DFT results

Y3PtIn3Si2 in P-62m was studied in DFT (r2SCAN), where its nearest neighbours (In–Si) equals 2.77 Å, its nearest neighbours (Pt–In) equals 2.80 Å and its nearest neighbours (Y–Pt) equals 2.97 Å.
Within DFT (r2SCAN), YPd<sub>2</sub>B in P6<sub>2</sub>22 is found to have a field gradient Vzz (B) of 0.92 ×10²¹ V/m², a field gradient's asymmetry (B) of 0.22, a quadrupole coupling size (B) of 0.903 MHz and a highest NQR line (B) of 0.455 MHz.
Ni<sub>3</sub>Bi<sub>2</sub>S<sub>2</sub> in C2/m was studied in DFT (r2SCAN), where its interband ε2 (0.5 eV) equals 41, its interband ε2 (0.75 eV) equals 36, its interband ε2 (1 eV) equals 27, its interband ε2 (1.25 eV) equals 25, its interband ε2 (1.5 eV) equals 24 and its interband ε2 (2 eV) equals 17.
Within DFT (r2SCAN), La6CmO12 in R-3 is found to have a formation energy of -3.4 eV per atom.
MgNi<sub>2</sub>O<sub>4</sub> in Cmcm was studied in r2SCAN+U, where its states at the Fermi level per eV per atom of its element (Ni 3d) equals 0.22 and its states at the Fermi level per eV per atom of its element (O 2p) equals 0.21.
Within DFT (r2SCAN), antiferrodistortive EuTiO<sub>3</sub> is found to have a magnetic moment of 0.0 μB per atom. As measured, it has a saturation moment per atom of 1.346 μB (perovskite, slightly tetragonal at low temperature, powder, SQUID magnetometry).
NaCd<sub>2</sub>GaS<sub>4</sub> in I-42m was studied in DFT (r2SCAN), where its formation energy equals -1.0 eV per atom.
Y2WCoSi2C in Cm was studied in DFT (r2SCAN), where its colour CIELAB (L*) equals 74, its colour CIELAB (a*) equals 2, its colour CIELAB (b*) equals 0.00 and its colour CIELAB (C*) equals 2.
LaAl<sub>2</sub>B<sub>28</sub> in P1 was studied in DFT (r2SCAN), where its electron density of states mass equals 1.4 m_e, its effective density of conduction states at 300 K equals 4.1e+19 per cm³, its distance to the next conduction band equals 0.59 eV, its hole mass equals 1.8 m_e, its hole density of states mass equals 2.3 m_e and its effective density of valence states at 300 K equals 9e+19 per cm³.
V<sub>6</sub>Ga<sub>2</sub>N in I4/mmm was studied in DFT (r2SCAN), where its mean Bader charge (V) equals 0.62 e, its mean Bader charge (Ga) equals -0.94 e and its mean Bader charge (N) equals -1.81 e.
Within DFT (r2SCAN), Cu<sub>3</sub>Mn<sub>3</sub>Te<sub>8</sub> in R-3m is found to have a site moments (Mn) of 3.84 μB.
Within r2SCAN+rVV10, RbCdScSe<sub>3</sub> in P2<sub>1</sub>/m is found to have an electron effective mass of 0.96 electron masses.
MnPt14Ga in Amm2 was studied in DFT (r2SCAN), where its volume equals 15 Å³ per atom.
LiNbFeSi in F-43m was studied in hybrid DFT (HSE06), where its calculated least direct gap equals 1.90 eV and its calculated band gap with spin-orbit coupling equals 1.06 eV.
Na2CeCu2Se4 in C2/m was studied in DFT (r2SCAN), where its mean Bader charge (Na) equals 0.87 e, its mean Bader charge (Ce) equals 1.79 e, its mean Bader charge (Cu) equals 0.35 e and its mean Bader charge (Se) equals -1.06 e.
Within DFT (r2SCAN), CsTl<sub>2</sub>Cu<sub>2</sub>F<sub>7</sub> in Immm is found to have an energy above hull of 41 meV/atom, a cohesive energy of 3.62 eV/atom, a density of 6.82 g/cm³ and a formation energy with spin-orbit coupling of -2.022 eV/atom.
LaCeCuS<sub>4</sub> in P2<sub>1</sub>/m was studied in hybrid DFT (HSE06), where its calculated band gap equals 0.0 eV.
Ca4BiAs2 in I-42d was studied in r2SCAN+rVV10, where its formation energy equals -1.2 eV per atom.
Within DFT (r2SCAN), BaRh2Si2 in Fddd is found to have an interband ε2 (0.5 eV) of 50, an interband ε2 (0.75 eV) of 31, an interband ε2 (1 eV) of 19, an interband ε2 (1.25 eV) of 18, an interband ε2 (1.5 eV) of 12 and an interband ε2 (2 eV) of 9.4.
Zr<sub>2</sub>InB<sub>2</sub> in Cmmm was studied in DFT (r2SCAN), where its mean Bader basin volume (Zr) equals 14.5 Å³, its mean Bader basin volume (In) equals 26.3 Å³ and its mean Bader basin volume (B) equals 10.8 Å³.
Cs<sub>3</sub>AgCo<sub>2</sub>Br<sub>8</sub> in P-3m1 was studied in r2SCAN+U+rVV10, where its volume equals 35 Å³ per atom.
MgPuS<sub>2</sub> in P-3m1 was studied in DFT (r2SCAN), where its magnetisation equals 0.29 T.
Within DFT (r2SCAN), La<sub>5</sub>AgGa<sub>4</sub> in P4/mmm is found to have a unscreened plasma energy of free electrons of 2.90 eV, a least unscreened plasma energy over polarisations of 2.01 eV, a lowest plasmon of 11.15 eV, a plasmonic quality −ε1/ε2 at 633 nm of 0.28, a sunlight absorbed by an opaque piece of 37 % and a daylight through a 10 nm film of 21 %.
Ag<sub>10</sub>In<sub>6</sub>Ga in P-31m was studied in DFT (r2SCAN), where its electrons per atom (filled shells, Ag 4d) equals 9.8, its band centre from the Fermi level (filled shells, Ag 4d) equals -5.33 eV, its electrons per atom (filled shells, In 5s) equals 1.3, its band centre from the Fermi level (filled shells, In 5s) equals -5.98 eV, its electrons per atom (filled shells, In 5p) equals 2.4 and its band centre from the Fermi level (filled shells, In 5p) equals -3.59 eV.